When cubic Laves phase Cr2Nb is calculated with optB88-vdW, the formation energy from the elements is -0.02 eV atom⁻¹. When it is measured, the formation enthalpy is -5 kcal/mol (298 K).

When monoclinic InSb2Se4Br (space group No. 12) is calculated with r2SCAN, the a is 21.327 angstrom, the unit-cell edge length b is 4.020 angstrom, the c is 12.341 angstrom and the β angle is 119.34 °. When it is measured, a = 20.772, b = 4.002, c = 11.939 Å (293 K, X-ray diffraction, on the paper's own axes).

When LiCu3TiS4 (space group P-43m) is calculated with RPBE, the a is 5.595 angstrom. Experimentally, it has a = 5.506 Å (single crystal, 293 K, single-crystal X-ray diffraction).

When monoclinic LaCsP4O12 (space group No. 4) is calculated with PBEsol, the a is 7.238 angstrom, the unit-cell edge length b is 9.321 angstrom, the c is 8.870 angstrom and the β angle is 99.26 °.